DFT results

Compound	Space group	System	Theory	Result	measured
Na2MgGeO4	Pc	-	DFT-r2SCAN	volume 13.3 Å³/atom	-
NaAgF3	Pnma	-	DFT-r2SCAN	density 4.50 g/cm³; energy above competing phases 22 meV/atom; cohesive energy 3.29 eV/atom	-
Ba2Ge	Pnma	-	DFT-r2SCAN	density 4.92 g/cm³; energy above competing phases -67 meV/atom; cohesive energy 3.29 eV/atom	-
Ba2PbPoO6	C2/m	-	DFT-HSE06	calculated least direct gap 2.11 eV; density 8.08 g/cm³; energy above competing phases -5 meV/atom	-
CsPd3S4	P6/mmm	-	DFT-r2SCAN	largest atomic moment 0.17 μB; magnetisation 0.05 T; size of the spin polarisation at Fermi level 92 %; lead of parallel spins over the best other order 2 meV per magnetic atom	-
KFeO2	R-3m	-	DFT-r2SCAN	net moment 0.00 μB/atom	-
KMnCl3	P63/mmc	-	r2SCAN+U+rVV10	energy of formation -1.88 eV/atom	KMnCl3 (phase not stated): formation enthalpy = -223.4 kcal/mol (298 K, solution calorimetry)
SrO	P63/mmc	-	DFT-HSE06	volume 16.9 Å³/atom	SrO (Fm-3m): volume = 17.01 Å³/atom (diffraction)
Fe2NiBe4Si2	Fddd	-	DFT-HSE06	calculated least direct gap 1.01 eV	-
RbCoO2	Cmcm	-	r2SCAN+rVV10	shear modulus 17.1 GPa; Young's modulus 44.9 GPa	-
NbOsB	P-62m	-	DFT-r2SCAN	energy of formation -0.58 eV/atom	-
Ba2PtCl2	P-3m1	-	DFT-PBE	energy of formation -1.77 eV/atom	-
Pt5Si2	Immm	-	DFT-r2SCAN	density 15.52 g/cm³; cohesive energy 6.07 eV/atom; states at Fermi level 0.278 per eV per atom	-
LiBeN	Pnma	-	DFT-HSE06	calculated least direct gap 2.97 eV	-
Sc2Co2Sn	P4/mbm	no spin	DFT-r2SCAN	calculated band gap 0.00 eV	-
BaHfF6	Cmme	-	DFT-r2SCAN	volume 14.9 Å³/atom	-